First-principles data

Crystal & Space group & Case & Functional & Remark & Result & experimental value \\
\hline
SrCa3Cu4 & P3m1 & -2% uniaxial strain along [1-100] & LDA & - & density of states N(E) averaged over approximately E$_{F}$ ± 0.2 eV 0.533 states/eV per atom & - \\
La$_{8}$P$_{3}$NS$_{3}$ & #166 & -1% (10$\bar{1}$0) biaxial strain & PET-OMat-S (machine-learned potential) & - & strain energy per atom 2.502 meV per atom; direction-averaged in-plane stress σ$_{ip}$ (positive for tension) -1.393 GPa & - \\
NiZrO$_{3}$ & #148 & - & PBEsol & - & net magnetization 0.0 μB per atom & - \\
Ga$_{3}$Al$_{3}$N$_{4}$P$_{2}$ & #156 & - & PBEsol & - & spectral reflectance at 589 nm 22.80 %; real refractive index (589 nm) 2.825; optical constant k at λ = 589 nm 0.086; real refractive index (193 nm) 2.207; optical constant k at λ = 193 nm 2.060 & - \\
4H-zinc(II) sulfide & - & [0001] axis strained uniaxially by +1% & PBEsol & without LO-TO splitting & top zone-centre optical mode 335 cm^-1 & unstrained ZnS (F-43m): highest zone-centre phonon 276.9 cm⁻¹ (inelastic neutron scattering at room temperature) \\
Pd$_{7}$In & #139 & - & r2SCAN & - & unit-cell parameter a 3.952 Å; unit-cell edge length c 15.87 Å; mass per unit volume 11.52 g/cm3; mean nearest-neighbour distance 2.783 Å; shortest bond length from In to its first coordination sphere 2.794 Å; longest In bond length in the first coordination shell 2.815 Å & - \\
InAs$_{2}$Al$_{2}$P$_{5}$ & #20 & - & r2SCAN & - & atomic volume 21 Å³ per atom & - \\
CrFe$_{3}$PtNi & #6 & - & vdW-DF2 & doubtful & calculated electronic band gap 0.0 eV & - \\
Ti$_{3}$PtS$_{4}$Te$_{4}$ & #10 & - & rev-vdW-DF2 & - & density of states N(E) averaged over approximately E$_{F}$ ± 0.4 eV 0.525 states/eV per atom & - \\
CoNi$_{2}$Zn & #123 & - & PBEsol & - & atomic volume 11 Å³ per atom & - \\
SrLaAgSe3 & C2/m & -0.75% biaxial strain in the (010) plane & r2SCAN & - & strain energy per atom 0.914 meV per atom; direction-averaged in-plane stress σ$_{ip}$ (positive for tension) -0.651 GPa & - \\
Ta9Ir & C2/m & - & LDA & - & density of states N(E) averaged over approximately E$_{F}$ ± 0.2 eV 0.932 states/eV per atom & - \\
silver aluminum oxide (AgAlO$_{2}$) & #194 & - & MS0 & - & median of the optical transition energies 4.998 eV & - \\
Yb4Bi2O & I4/mmm & - & r2SCAN+D4 & 4f levels left out & calculated electronic band gap 0.8 eV & - \\
LaInS$_{2}$ & #166 & under 1.5 GPa pressure & PBEsol & - & conduction-band effective mass 1.03 m_e & - \\
NbRu$_{5}$CoAl$_{5}$ & #119 & under 3 GPa pressure & TASK & - & density of states N(E) averaged over approximately E$_{F}$ ± 0.4 eV 0.492 states/eV per atom & - \\
Zn$_{2}$AlNS$_{2}$ & #36 & - & GW (G₀W₀@r2SCAN) & - & calculated electronic band gap 3.9 eV & - \\
Li$_{8}$Se$_{3}$SO$_{16}$ & #3 & - & r2SCAN & doubtful & harmonic average of the effective mass of holes over crystal directions 8.040 m_e & - \\
Mn$_{3}$Ru$_{4}$Zn & #166 & - & r2SCAN & doubtful & frequency of the lowest Γ-point optical mode (negative values denote imaginary frequencies) 122.1 cm^-1 & - \\
BaMgPH & #129 & - & PBEsol & - & atomic volume 21 Å³ per atom & - \\
CdMgTiSe$_{4}$ & #82 & - & PBEsol & - & formation energy per atom -0.8 eV per atom & - \\
Sc$_{3}$RuCoAl$_{3}$Ga & #174 & - & r2SCAN & - & calculated electronic band gap 0.0 eV & - \\
CoAg$_{6}$Al & #123 & +2.25% biaxial (001) strain at constant perpendicular cell length & PBEsol & - & mean nearest-neighbour distance 2.821 Å; shortest bond length from Al to its first coordination sphere 2.863 Å; longest Al bond length in the first coordination shell 2.881 Å & - \\
Ga2TeSe & P-6m2 & - & r2SCAN+D3(BJ) & - & harmonic average of the effective mass of holes over crystal directions 0.221 m_e & - \\
La$_{4}$AsSe$_{3}$ & #166 & - & PET-OMat-S (machine-learned potential) & - & shear modulus (VRH average) 30.03 GPa; VRH Young's modulus 78.27 GPa; c$_{11}$ 106.2 GPa; c$_{12}$ 38.78 GPa; c$_{13}$ 55.18 GPa; c$_{33}$ 86.01 GPa & - \\
Cr4Co8Sn3Si & R-3m & - & r2SCAN & - & density of states N(E) averaged over approximately E$_{F}$ ± 0.4 eV 0.568 states/eV per atom; maximum local spin moment 2.497 μ_B & - \\
MgAg2SnS4 & P-42m & - & HSE06 & - & calculated lowest direct bandgap 1.700 eV; harmonic average of the effective mass of holes over crystal directions 0.542 m_e & - \\
Al$_{2}$BiO$_{5}$ & #15 & - & r2SCAN & - & mean Al-site bond distance (CN = 6) 1.938 Å & - \\
LuNb2Al4 & I4/mmm & - & r2SCAN & - & atomic volume 18 Å³ per atom & - \\
TaTi5Co2 & P-4m2 & - & EAM (force field) & doubtful: the cell is unstable against strain in DFT & c$_{44}$ 16.51 GPa; Poisson's ratio (Voigt–Reuss–Hill average) 0.362; aggregate compressional wave velocity V$_{P}$ 4.958 km s⁻¹; speed of sound (shear waves, polycrystal) 2.304 km s⁻¹; Θ$_{D}$ (elastic) 304.7 K & - \\
Cs$_{2}$TlRhCl$_{6}$ & #225 & - & r2SCAN & - & formation energy per atom -1.5 eV per atom & - \\
Sn$_{2}$Ge$_{2}$Si$_{3}$ & #160 & -1.6% (0001) biaxial strain & r2SCAN & - & (0001) out-of-plane strain 0.664 % & - \\